Calculated properties

Mg2Hg6S5Se3 (P3m1), -1.2% biaxial strain in the (11-20) plane | DFT (r2SCAN) | volume per atom: 26.3 Å^3/atom
Au2Cu (Cmcm) | PET-MAD-S 1.6 (machine-learned potential) | formation enthalpy: -0.01 eV atom⁻¹
CoNiAl12 (P-1), +2.4% axial strain in the [001] direction | DFT-PBEsol | volume per atom: 15.3 Å^3/atom
CsMnBr3 (Pm-3m) | SCAN | highest spin magnetic moment among all atomic sites: 4.380 Bohr magnetons [experiment: CsMnBr3 (P63/mmc): ordered moment = 3.3 μB (for Mn, neutron diffraction)]